DFT results

At the GLLB-SC level, Pb2Mg2SSe3 (P4mm) (at 6 GPa) shows an average electron effective mass of 0.37 mₑ.
At the HSE12+SOC level, CuZnGa2 (Cmcm) shows a D(E) averaged from about 0.2 eV below to about 0.2 eV above EF of 0.239 states/eV per atom.
According to DFT-PBEsol, CoHgF₂ (#166) (++−− spin pattern) has a magnetization M of 0.00 μB/atom.
According to DFT-HSE06, La2Fe2SiGe3 (Pm) has a D(E) averaged from about 0.4 eV below to about 0.4 eV above EF of 0.358 states/eV per atom.
At the HSE06+D3 level, C10H8N2 (P21/c) (+2% uniaxial strain along [001]) shows a V/N of 10.6 Å³ per atom. Experimentally, unstrained C10H8N2 (P21/c) has a volume of 10.67 Å³/atom (100 K, diffraction).
At the SevenNet-l3i5+D3(BJ) (machine-learned potential) level, Sr2Sc2O5 (P4/mmm) shows a V/N of 14.5 Å³ per atom.
According to DFT-HSE06, BaMgZn2 (R3m) (-2% uniaxial strain along [0001]) has a D(E) averaged from about 0.2 eV below to about 0.2 eV above EF of 0.529 states/eV per atom, a ⟨vF⟩ of 4.943 10⁵ m/s and a uniaxial normal stress (compression negative) of -0.855 GPa.
According to DFT-r2SCAN, Cs2MnF4 (I4/mmm) has a V/N of 19.7 Å³ per atom.
According to DFT-PBEsol, Cd₇STe₆ (#119) (lattice fixed to that of Hg₇STe₆) has a harmonic average of the effective mass of holes over crystal directions of 0.143 mₑ.
According to DFT-r2SCAN, Sr₃Al₃Si₂SbO₁₄ (#150) has a V/N of 12.8 Å³ per atom.
At the rVV10 level, CoCu₇ (#225) (remark: not the ground state) shows a magnetization M of 0.14 μB/atom.
According to DFT-r2SCAN, Al₄Zr₂C₅ (#166) ([11̄00] axis strained uniaxially by +0.5%) has a V/N of 12.0 Å³ per atom. In the lab, unstrained Al4Zr2C5 (R3m) shows a volume of 11.86 Å³/atom (diffraction).
At the MACE-MPA-0 (machine-learned potential) level, Pb₂Sn₂MgS₅ (#160) shows a V/N of 24.5 Å³ per atom.
According to DFT-PBEsol, Pb₂ZrSnO₆ (#25) ((001) biaxial strain, ε = +2%) has an average electron effective mass of 0.36 mₑ.
At the DFT-PBEsol level, Zr₅Se₃S (#8) shows a heat of formation of -1.27 eV per atom.
At the DFT-r2SCAN level, U₂CoPtPb (#26) (remark: doubtful: it includes the strain energy of another functional's geometry) shows a heat of formation of -0.34 eV per atom.
At the SevenNet-0 (machine-learned potential) level, ordered Mg₀.₅Zn₀.₅ZrP₂O₈ (#12) shows a wavenumber of the lowest-lying optical phonon at the Brillouin zone centre (negative if imaginary) of -56.05 cm^-1.
At the DFT-r2SCAN level, In8As3Sb5 (C222) (-1.6% uniaxial strain along [100]) shows a D(E) averaged from about 0.4 eV below to about 0.4 eV above EF of 0.401 states/eV per atom and a uniaxial normal stress (compression negative) of -1.097 GPa.
According to r2SCAN-L, MnTeS2 (R-3m) (+2% biaxial strain in the (0001) plane, other dimensions held) has a D(E) averaged from about 0.2 eV below to about 0.2 eV above EF of 0.854 states/eV per atom, a ⟨vF⟩ of 3.436 10⁵ m/s, a DOS spin polarization near EF of -28.66 % and a highest spin magnetic moment among all atomic sites of 2.291 μ_B.
According to DFT-r2SCAN, CaAg₆Si₂ (#123) has a cell length a of 4.304 Å, a c lattice constant of 8.906 Å, a density of 7.482 g/cc and a nearest-neighbor distance averaged over all atoms of 2.651 Å.
According to DFT-HSE06, ordered Mg₀.₂₅Cd₀.₇₅S₀.₇₅Se₀.₂₅ (#47) has a cell length a of 3.862 Å, a unit-cell parameter b of 5.461 Å, a c lattice constant of 7.727 Å, a density of 5.468 g/cc, a nearest-neighbor distance averaged over all atoms of 2.703 Å and a minimum first-shell distance around S of 2.693 Å.
At the HSEsol level, NbMo₆ (#69) shows a V/N of 15.4 Å³ per atom.
At the DFT-PBEsol level, TiNiCu₂ (#11) ((001) biaxial strain, ε = +1%) shows a V/N of 12.3 Å³ per atom.
At the MACE-MPA-0 (machine-learned potential) level, HfZrB (#10) ((001) biaxial strain, ε = +0.8%) shows an E(ε) − E(0) of 1.934 meV per atom and a mean biaxial stress (tension positive) of 2.319 GPa.